DFT results

Within SevenNet-l3i5 (machine-learned potential), Zn3CdMgO5 (Imm2, #44) is found to have a cell volume per atom of 13.2 Å^3/atom.
Sc2SSe2 (Immm, #71) (biaxially strained by +1.5% in the (001) plane) was studied in r2SCAN, where its longest S bond length in the first coordination shell equals 2.617 Å and its εzz (z normal to the (001) plane) equals -0.909 %.
Within LDA, MgZn3Sc4 (R-3m, #166) (with the lattice vectors of Sc4Zn3Al) is found to have an electronic DOS in a window of about ±0.2 eV centered on the Fermi energy of 1.010 states/eV per atom.
Within PBEsol+SOC, Co2SrO3 (Cmmm, #65) (remark: doubtful) is found to have a total magnetic moment per atom of 0.59 μB per atom.
tetragonal germanium oxide was studied in HSE06, where its cell volume per atom equals 9.3 Å^3/atom. When it is measured, the volume is 9.26 Å³/atom (diffraction).
Within r2SCAN, Au2LaSi2 (I4/mmm, #139) (remark: without LO-TO splitting) is found to have a highest-frequency Γ mode without LO–TO splitting of 416 1/cm.
AlW2 (I4/mcm, #140) was studied in HSE06, where its bulk modulus K equals 257 GPa.
Within PET-MAD-S 1.6 (machine-learned potential), MgNa2SbH (P4/mmm, #123) (remark: without LO-TO splitting) is found to have a highest-frequency Γ mode without LO–TO splitting of 903 1/cm.